{"formula": "Cu7Ag2", "sg": "#139", "xc": "r²SCAN", "⟨q_Bader⟩(Cu) [e]": 0.01, "⟨q_Bader⟩(Ag) [e]": -0.05}
{"formula": "Y3IrPdAl2Sn2", "sg": "#38", "xc": "r²SCAN", "Al 3p PDOS per atom integrated over occupied states": 2.2, "DOS-weighted average of E − EF over occupied Al 3p states [eV]": -3.23, "Sn 5s PDOS per atom integrated over occupied states": 1.3, "DOS-weighted average of E − EF over occupied Sn 5s states [eV]": -7.71, "Sn 5p PDOS per atom integrated over occupied states": 3.1, "DOS-weighted average of E − EF over occupied Sn 5p states [eV]": -2.36}
{"formula": "TlVHCl6", "sg": "P1", "xc": "r2SCAN+U+rVV10", "electron effective mass at 16° from [110] [m_0]": 5.8, "electron effective mass at 14° from [01−1] [m_0]": 14, "electron effective mass at 5° from [1−1−1] [m_0]": 18}
{"formula": "MnCu3", "sg": "#59", "xc": "r²SCAN", "elastic constant C11 [GPa]": 264, "elastic constant C12 [GPa]": 76.9, "elastic constant C13 [GPa]": 80.1, "elastic constant C22 [GPa]": 233, "elastic constant C23 [GPa]": 108, "elastic constant C33 [GPa]": 219}
{"formula": "Sc4Ni2RhIn", "sg": "#166", "xc": "r²SCAN", "C_abs/V of a small sphere in water (400–700 nm) [μm²/μm³]": 18, "C_abs/V of a small sphere in water (700–1350 nm) [μm²/μm³]": 8.7}
{"formula": "Ca2Ni4SiP3", "sg": "#99", "xc": "r²SCAN", "density of states at the Fermi level [per eV per atom]": 0.51}
{"formula": "LiAgIn2S4", "sg": "I-42m", "xc": "r²SCAN", "r2SCAN band gap before spin-orbit correction [eV]": 1.50}
{"formula": "CuAl", "sg": "#187", "xc": "r²SCAN", "atomic volume [Å^3/atom]": 13.3, "experiment": "CuAl (C2/m): volume 14.03 Å³/atom (diffraction)"}
{"formula": "O3-NiO2", "xc": "r2SCAN+U+rVV10", "B0 [GPa]": 86}
{"formula": "Sc2ZrRu", "sg": "Imm2", "xc": "r²SCAN", "magnitude of the Ru quadrupole coupling constant [MHz]": 128, "highest zero-field quadrupole resonance frequency of the Ru nuclei [MHz]": 35.4}
{"formula": "La6CP2Se3", "sg": "#12", "xc": "r2SCAN+rVV10", "PDOS(EF) of lanthanum 5d orbitals per eV per atom of La": 0.55, "PDOS(EF) of lanthanum 4f orbitals per eV per atom of La": 0.068, "PDOS(EF) of carbon 2p orbitals per eV per atom of C": 0.088, "PDOS(EF) of phosphorus 3p orbitals per eV per atom of P": 0.063, "PDOS(EF) of selenium 4p orbitals per eV per atom of Se": 0.057}
{"formula": "Ra2CeO4", "sg": "#55", "xc": "r2SCAN shifted to the HSE06 gap", "direct absorption edge (α = 1 μm⁻¹) [eV]": 4.17, "computed absorption edge offset above Eg [eV]": 0.24, "direct absorption edge (α = 10 μm⁻¹) [eV]": 4.52, "589 nm absorption coefficient due to k-conserving transitions [per μm]": 0.00, "ideal solar cell efficiency for a 0.5 μm thick absorber with direct absorption only [%]": 0.0}